Cu1 Sc3 Se1 in Cmcm, #63; r²SCAN; volume: 21 Å³ per atom
MgRh2Ga in Fm-3m; r²SCAN; volume: 14 Å³ per atom
Ca3 Ge4 Pt2 Rh2 in Immm, #71; r²SCAN; volume: 20 Å³ per atom
Ce1 Cl6 Rb1 Tl1 in P-31c, #163; r2SCAN+rVV10; volume: 34 Å³ per atom
Rb3Ac3HfO8 in R-3m; r²SCAN; volume: 21 Å³ per atom
CaHf2TiN4 in Imma; r²SCAN; volume: 12 Å³ per atom
Mn1 Pd12 Y3 in P4/mmm, #123; r²SCAN; volume: 17 Å³ per atom
Br5 K1 Li1 Sc1 in C2/c, #15; r2SCAN+rVV10; volume: 30 Å³ per atom
Ca1 Ga4 Ni2 Rh1 in R-3m, #166; r²SCAN; volume: 16 Å³ per atom
Cs3 Pu1 Se6 Th2 in C2/m, #12; r2SCAN+rVV10; volume: 34 Å³ per atom
C17H15ClO in P-1, #2; r2SCAN+rVV10; volume: 9 Å³ per atom
Br1 Si1 Th1 in P-3m1, #164; r2SCAN+rVV10; volume: 27 Å³ per atom
Cl6 Cu1 Ni1 Tl2 in I4/mmm, #139; r2SCAN+U; volume: 23 Å³ per atom
RbKMnCl4 in P21/m; r2SCAN+U+rVV10; volume: 30 Å³ per atom
NiRhGaAl in Pmmm; r²SCAN; volume: 13 Å³ per atom
Ca1 Pt1 Sr2 in Pnma, #62; r²SCAN; volume: 35 Å³ per atom
Bi1 La5 Ni2 in I4/mcm, #140; r²SCAN; volume: 29 Å³ per atom
Ba1 Rb1 Sb1 in P63/mmc, #194; r2SCAN+rVV10; volume: 40 Å³ per atom
Ru2 Ta1 Y1 in P4/mmm, #123; r²SCAN; volume: 18 Å³ per atom
In3 Ti1 Zr12 in P4/mmm, #123; r²SCAN; volume: 22 Å³ per atom
cadmium oxide in R3m, #160; r²SCAN; volume: 16 Å³ per atom; vs expt.: CdO (Fm-3m): volume 12.95 Å³/atom (diffraction)
CaLaY2 in P4mm; r²SCAN; volume: 37 Å³ per atom
Ir1 Sn1 Sr1 Zn1 in R3m, #160; r²SCAN; volume: 24 Å³ per atom
Au2 La3 Ni7 in R-3m, #166; r²SCAN; volume: 17 Å³ per atom